At the HSE06 level, Li2Sb2Se3S (space group #6) (remark: doubtful: it includes the strain energy of another functional's geometry) shows a LiSbS2–LiSbSe2 mixing energy (P21/m endmembers as reference) of 17.71 meV atom⁻¹.
According to rev-vdW-DF2, ruthenium(III) bromide (RuBr3) (space group #193) (remark: doubtful) has a DOS within ~0.4 eV of EF of 0.632 states/eV per atom.
According to HSE06@PBE, a zinc-blende indium phosphide(110) slab (space group #216) (thickness t = 6.3 Å) has an IP of 5.62 eV. When it is measured, the ionisation energy is 5.85 eV ((110) face, photoemission).
At the PBE level, a L10 ZnPt(110) slab (space group #123) (thickness t = 6.1 Å) shows an average nearest-neighbour interatomic distance of 2.654 Å, a vertical distance between the film's topmost and bottommost nuclei of 4.284 Å and a minimum nearest-neighbour distance of 2.607 Å.